compound & symmetry & system & theory & remark & average volume per atom [Å3/atom] & experiment \\
\hline
InAg & P-6m2, No. 187 & +1% biaxial strain in the (11-20) plane & MACE-MPA-0 (machine-learned potential) & - & 21.3 & - \\
RuIrCu4Al6 & P2/m & - & SevenNet-0 (machine-learned potential) & - & 14.3 & - \\
InPS$_4$ & I-4, No. 82 & at 3 GPa & DFT (PBE) & - & 23.0 & InPS4 (I-4) at ambient pressure: volume = 23.87 Å³/atom (diffraction) \\
AlNaAsI & Fmmm, No. 69 & -0.5% biaxial strain in the (010) plane & DFT (PBE) & - & 27.8 & - \\
MoSi2-type Au$_2$Al & I4/mmm, No. 139 & - & DFT (PBE) & - & 16.8 & - \\
ordered Si$_{0.5}$Ge$_{0.25}$Sn$_{0.25}$ & R3m, No. 160 & +1.5% biaxial strain in the (10-10) plane & GFN1-xTB (tight binding) & - & 25.0 & - \\
HgMnSSe & P3m1, No. 156 & - & PET-OMat-S (machine-learned potential) & - & 26.4 & - \\
ordered W$_{0.75}$Mo$_{0.25}$Se$_2$ & Pmm2, No. 25 & - & rev-vdW-DF2 & - & 20.6 & - \\
Mg2TiSiO6 & R3 & -1.2% uniaxial strain along [11-20] & rigid-ion Morse (force field) & - & 9.5 & - \\
copper(II) oxide & P6$_3$/mmc, No. 194 & +2% biaxial strain in the (0001) plane & DFT-LDA & doubtful: it relaxed to a cell whose proportions differ from the given one's by over 8% & 11.2 & unstrained CuO (C2/c): volume = 10.11 Å³/atom (diffraction) \\
VF$_2$Cl & P4/mmm, No. 123 & +1% biaxial strain in the (110) plane & PET-OMat-S (machine-learned potential) & - & 18.9 & - \\
Ga2NP & P3m1 & - & PET-MAD-S 1.6 (machine-learned potential) & - & 15.6 & - \\